[PBE] BaLi5 (space group P6/mmm): electronic density of states near the Fermi level (within about 0.2 eV) = 0.834 states/eV per atom, Voigt–Reuss–Hill shear modulus = 5.20 GPa, Hill-averaged Young's modulus = 13.58 GPa, elastic constant C11 = 19.13 GPa, elastic constant C12 = 7.78 GPa, elastic constant C13 = 8.44 GPa
[LDA] LiGaSe2 (space group I-42d): lowest optical-branch frequency at the BZ center (negative for an imaginary mode) = 65.29 cm^-1
[PBEsol] Mg2Ni3P (space group R-3m): atomic volume = 12.5 Å^3/atom
[PBEsol] GaN2Y (space group P-4m2): theoretical band gap = 0.37 eV
[r2SCAN] AgCuPt (space group F-43m): theoretical band gap = 0.00 eV
[PET-OMat-S (machine-learned potential)] Co6NbTa (space group P-6m2): atomic volume = 12.0 Å^3/atom
[PBEsol] tantalum monoxide (space group Pm-3m): atomic volume = 12.3 Å^3/atom; vs lab value: TaO (Fm-3m): volume = 10.81 Å³/atom (diffraction)
[AM05] N2NbTi (space group P-3m1) (remark: doubtful: it includes the strain energy of another functional's geometry): ΔE_f = -1.51 eV atom⁻¹
[MACE-MPA-0 (machine-learned potential)] rock-salt lanthanum monosulfide (space group Fm-3m): bulk modulus K = 81 GPa; vs lab value: bulk modulus = 89 GPa
[PBEsol] rock-salt SrTe (space group Fm-3m): Poisson's ratio (Hill) = 0.245, polycrystalline longitudinal elastic wave velocity v_l = 3.621 km/s, S-wave velocity of the polycrystalline material = 2.103 km/s, θ_D from the mean sound velocity = 210.3 K
[PBEsol+D3] brucite-type CdH2O2: theoretical band gap = 1.49 eV; vs lab value: CdH2O2 (P-3m1): band gap = 4.45 eV (nanostructure, 40 nm, optical absorption)
[PBEsol] rock-salt magnesium selenide (space group Fm-3m), +3% uniaxial strain along [110]: density = 4.170 g/cm^3, average distance from each atom to its closest neighbor = 2.707 Å, shortest Se–neighbor distance in the first coordination shell = 2.707 Å, longest Se bond length in the first coordination shell = 2.757 Å, mean lateral strain ε_lat = -0.658 %; vs lab value: unstrained MgSe (rock salt, Fm-3m): density = 4.21 g/cm³
[PET-OMAD-S (machine-learned potential)] AuHf2 (space group I4/mmm) (remark: without LO-TO splitting): highest phonon wavenumber at q = 0 (without LO–TO splitting) = 159 cm^-1
[PET-OMAD-S (machine-learned potential)] scheelite-type lead(II) molybdate: Voigt–Reuss–Hill shear modulus = 24.79 GPa, Hill-averaged Young's modulus = 66.52 GPa, elastic constant C11 = 107.3 GPa, elastic constant C12 = 67.08 GPa, elastic constant C13 = 50.30 GPa, elastic constant C33 = 89.24 GPa; vs lab value: shear modulus = 25 GPa (wulfenite, single crystal, 298 K, isotropic average), Young's modulus = 66 GPa, C11 = 109.2 GPa (single crystal), C12 = 68.3 GPa (single crystal), C13 = 52 GPa (single crystal), C33 = 92 GPa (ultrasound velocities)
[PBEsol] sudburyite (PdSb) (space group P63/mmc): density = 9.398 g/cm^3, average distance from each atom to its closest neighbor = 2.740 Å, cell length a = 4.087 Å, cell length c = 5.573 Å, average Sb-site bond length (6 nearest neighbors) = 2.740 Å; vs lab value: density = 9.37 g/cm³ (sudburyite, directly measured), a = 4.07, c = 5.58 Å (NiAs type, composition may deviate from nominal)
[PET-OMAD-S (machine-learned potential)] zinc-blende AlP (space group F-43m), +1% uniaxial strain along [001]: strain energy E_s = 0.527 meV/atom, uniaxial normal stress (compression negative) = 0.813 GPa